First-principles data

Q: What does PBEsol+D3(BJ) give for BaSrLa4Zn2O10 (space group I422)?
A: The electron effective mass is 0.88 m_0.

Q: What does DD-r2SCANH give for NaLiZnSiSe4 (space group Pc)?
A: The computed Eg^dir is 4.277 eV.

Task: estimate the r2SCAN+D3(BJ) result for Cd5S2Se2Te (space group R3m).
Answer: hole effective mass (harmonic mean over directions) 0.293 m_0

Task: estimate the evGW@r2SCAN result for SrScAgS3 (space group Cmcm) (on the lattice of SrScAgSe3).
Answer: computed Eg^dir 3.711 eV

Task: estimate the PET-MAD-S 1.6 (machine-learned potential) result for MoP (space group P-6m2).
Answer: volume 14 Å³/atom
When MoP (P-6m2) is measured, the volume is 14.35 Å³/atom (diffraction).

Q: What does HSE06 hybrid DFT give for tetragonal Mo5V2Ta (space group I4/mmm)?
A: The computed Eg is 0.0 eV.

Task: estimate the N12 result for rhombohedral Zn4MgSe3Te2 (space group R3m).
Answer: hole effective mass (harmonic mean over directions) 0.322 m_0

Task: estimate the r2SCAN meta-GGA result for trigonal NaKPH (space group P3m1).
Answer: hole effective mass (harmonic mean over directions) 1.081 m_0